Within HSE, hexagonal terbium indate (space group P63cm) is found to have a volume per atom of 14.1 Å³/atom. Experiment gives it a volume of 14.14 Å³/atom (273 K, diffraction).